According to GGA-PBEsol, MgAl₂Te₄ (magnesium aluminum telluride) (space group P4̄2m) has a static ε_r of 9.9.
At the SOGGA level, ordered ScOCl₀.₅Br₀.₅ (space group P4mm) shows a static ε_r of 34.1.
According to r²SCAN, Rb2K2BeAsP (space group R3m) (-3% uniaxial strain along [11-20]) has a static ε_r of 7.7.
According to r²SCAN, Mg₂O₄Si (space group Cmc2₁) has a static ε_r of 15.0. Measurements on Mg2O4Si (forsterite, Pnma) find a static permittivity of 6.2 (298 K).
At the GGA-PBEsol level, SrBr₃ (strontium bromide) (space group P1̄) shows a static ε_r of 11.5.
According to GGA-PBEsol, AuC₄N₄Rb₃ (space group R3c) (lattice fixed to that of K₃AuC₄N₄) has a static ε_r of 5.9.
At the r²SCAN level, ordered Ba₀.₅Sr₂.₅SiO₅ (space group Fmm2) (under biaxial strain of -3.6% in the (001) plane, other dimensions fixed) shows a static ε_r of 14.9.
According to GGA-PBEsol, As₃Ir₄SbSe₄ (space group R3) has a static ε_r of 22.6.
At the GGA-PBEsol level, ordered CuIn₀.₅Ga₀.₅S₂ (space group I4̄) (lattice fixed to that of Cu₂InGaSe₄) shows a static ε_r of 9.4.
According to GGA-PBEsol, CsK3H4 (space group I4/mmm) (+0.8% biaxial strain in the (001) plane) has a static ε_r of 12.9.
At the r²SCAN level, ordered In₀.₄Ga₀.₄Al₀.₂As₀.₄P₀.₆ (space group Cm) shows a static ε_r of 12.3.
At the r²SCAN level, KNa2POS3 (space group Cm) shows a static ε_r of 7.1.
At the GGA-PBEsol level, Na2SrPbCl6 (space group R3) (+3.38% shear strain between [11-20] and [1-100]) shows a static ε_r of 8.1.
According to GGA-PBEsol, MgHg2BeZn2S6 (space group Cm) (remark: doubtful) has a static ε_r of 11.0.
At the GGA-PBEsol level, YWN₃ (yttrium tungsten nitride) (space group Pm) (remark: doubtful) shows a static ε_r of 27.1.
At the GGA-PBEsol level, ordered YAgSe₁.₅S₀.₅ (space group Cm) shows a static ε_r of 15.2.
According to r²SCAN, ordered Zn₀.₂₅Cd₀.₇₅S₀.₅Te₀.₅ (space group Fmm2) (remark: doubtful) has a static ε_r of 10.5.
According to DFT-LDA, GaHKP (space group P3m1) has a static ε_r of 9.8.
At the r²SCAN level, NiAs-type MgTe (space group P63/mmc) (-3% biaxial strain in the (11-20) plane) shows a static ε_r of 16.5. Experiment gives unstrained MgTe (β, wurtzite, P63mc) a static permittivity of 6.1.
According to GGA-PBEsol, ScAl3N4 (space group R3m) has a static ε_r of 10.1. When Sc0.25Al0.75N (alloy, wurtzite, P63mc) is measured, the static permittivity is 22 (film, along c, 300 K, capacitance-voltage).
At the GGA-PBEsol level, CuHg₂ScSe₄ (copper mercury scandium selenide) (space group I4̄) (remark: doubtful) shows a static ε_r of 18.4.
According to r²SCAN, ordered Mg₀.₅Zn₀.₅BeS₂ (space group P4̄2m) has a static ε_r of 7.7.
At the r2SCAN+D3(BJ)-ATM level, ordered Sn₀.₇₅Ge₀.₂₅O₂ (space group P4̄m2) (-2% equibiaxial strain in (110)) shows a static ε_r of 15.3.
At the GGA-PBEsol level, NaLiZnS₂ (sodium lithium zinc sulfide) (space group P3m1) shows a static ε_r of 9.5.